Compound	Symmetry	Method	Mean atomic volume [A^3/atom]	measured
Ru₃Ir₂ZnSi₄	P2₁2₁2₁	r²SCAN	13	-
CoMn2O4	I41/amd	r2SCAN+U	11	-
Sc2GeO5	Cmcm	r²SCAN	12	Sc2GeO5 (C2/c): volume = 12.69 Å³/atom (diffraction)
Al₄B₆O₁₅	R3	r²SCAN	10	-